When cristobalite-like boron phosphate is calculated with DFT (PBEsol), the volume is 11 Å^3/atom. As measured, BPO4 (I-4) has a volume of 10.38 Å³/atom (diffraction). We ran r2SCAN, at 300 K with vibrations on calcium tungstate in I4_1/a and found that its volume is 13 Å^3/atom. Measurements on it find a volume of 13.03 Å³/atom (diffraction). We ran r2SCAN meta-GGA on gadolinium scandate in Pnma and found that its volume is 12 Å^3/atom. Experimentally, GdScO3 (Pnma) has a volume of 12.47 Å³/atom (diffraction). We ran HSEsol on α-titanium in P6_3/mmc and found that its volume is 17 Å^3/atom. Experiment gives it a volume of 17.66 Å³/atom (diffraction). When chalcopyrite copper iron sulfide is calculated with OFR2, the volume is 17 Å^3/atom. In experiments on it, the volume is 18.22 Å³/atom (diffraction). We ran DFT (PBE) on KSi2P3 in C2/c and found that its volume is 23 Å^3/atom. Experimentally, KSi2P3 (C2/c) has a volume of 22.44 Å³/atom (296 K, diffraction). We ran MS2 on α-lanthanum sulfide and found that its volume is 25 Å^3/atom. In experiments on it, the volume is 25.78 Å³/atom (diffraction). When L21 SnTiRu2 is calculated with BLYP, the volume is 16 Å^3/atom. We ran vdW-DF-cx on AlLiSi2O6 in C2/c and found that its volume is 10 Å^3/atom. Experimentally, it has a volume of 9.73 Å³/atom (293 K, diffraction). We ran HSE06 hybrid DFT on niobium pentabromide in P-1 and found that its volume is 40 Å^3/atom. In experiments on NbBr5 (P-1), the volume is 30.28 Å³/atom (215 K, diffraction). We ran HSE06 hybrid DFT on thallium(I) oxide in R-3m and found that its volume is 24 Å^3/atom. Measurements on it find a volume of 22.51 Å³/atom (diffraction). When titanium(III) oxychloride in Pmmn is calculated with r2SCAN+D4, the volume is 17 Å^3/atom. As measured, TiOCl (Pmmn) has a volume of 17.06 Å³/atom (diffraction). We ran r2SCAN meta-GGA on Rh3Ce in Pm-3m and found that its volume is 16 Å^3/atom. Experiment gives Rh3Ce (Pm-3m) a volume of 16.28 Å³/atom (diffraction). When N6H24Sb4S3O12F12 in P3 is calculated with PBE+D3, the volume is 10 Å^3/atom. We ran DFT (PBE) on B2 IrSc and found that its volume is 17 Å^3/atom. In experiments on it, the volume is 16.48 Å³/atom (diffraction). When β-silver molybdate is calculated with HSE06+D3 (remark: D3 may have made this false), the volume is 14 Å^3/atom. In experiments on Ag2MoO4 (Fd-3m), the volume is 14.45 Å³/atom (298 K, diffraction). When perovskite dysprosium orthoferrite is calculated with HSE06 hybrid DFT, the volume is 11 Å^3/atom. Experimentally, it has a volume of 11.31 Å³/atom (293 K, diffraction). We ran HSE06 hybrid DFT on BaY2CuO5 in Pnma and found that its volume is 14 Å^3/atom. Measurements on it find a volume of 13.65 Å³/atom (diffraction). We ran r2SCAN+rVV10 on MgTe2O5 in Pbcn and found that its volume is 14 Å^3/atom. When it is measured, the volume is 14.44 Å³/atom (295 K, diffraction). When B2 PdLu is calculated with DFT (PBEsol), the volume is 20 Å^3/atom. Experimentally, it has a volume of 19.91 Å³/atom (diffraction). We ran HSE06+D3 on sodium peroxide in P-62m and found that its volume is 12 Å^3/atom. Experimentally, it has a volume of 12.40 Å³/atom (diffraction). When zinc-blende copper(I) bromide is calculated with r2SCAN meta-GGA, the volume is 23 Å^3/atom. Measurements on it find a volume of 23.09 Å³/atom (diffraction). We ran PBE0 on gold(III) chloride in P2_1/c and found that its volume is 34 Å^3/atom. When it is measured, the volume is 26.81 Å³/atom (diffraction). When CsCl-type IrZr is calculated with PBE+D3, the volume is 18 Å^3/atom. Measurements on IrZr (Pm-3m) find a volume of 18.26 Å³/atom (diffraction). We ran rVV10 on copper(I) fluoride in F-43m and found that its volume is 14 Å^3/atom. When Ca3Cr2Si3O12 in Ia-3d is calculated with rVV10, the volume is 11 Å^3/atom. Measurements on it find a volume of 10.79 Å³/atom (diffraction). When rock-salt rubidium fluoride in Fm-3m is calculated with DFT (PBE), the volume is 24 Å^3/atom. Experiment gives it a volume of 22.43 Å³/atom (diffraction). We ran vdW-DF2 on rock-salt lithium bromide in Fm-3m and found that its volume is 22 Å^3/atom. Experiment gives it a volume of 20.81 Å³/atom (diffraction). When gamma-CuTi-type AgZr is calculated with r2SCAN+D3, the volume is 20 Å^3/atom. Experimentally, it has a volume of 19.85 Å³/atom (diffraction). We ran DFT (PBE) on In3Tm in Pm-3m and found that its volume is 25 Å^3/atom. As measured, it has a volume of 22.10 Å³/atom (diffraction). We ran PBE0 on AlNb4C3 MAX phase and found that its volume is 13 Å^3/atom. We ran OFR2 on stannite copper cadmium tin selenide in I-42m and found that its volume is 24 Å^3/atom. Measurements on it find a volume of 24.26 Å³/atom (diffraction).